Formula; Symmetry; Functional; Volume [Å³/atom]; measured
Pt3LaP; No. 129; r2SCAN; 18; -
Pt3Yb; No. 221; r2SCAN; 17; volume = 16.48 Å³/atom (diffraction)
WHfN3; No. 63; r2SCAN; 11; -
Cu2Ni6Co9Y2; No. 12; r2SCAN; 13; -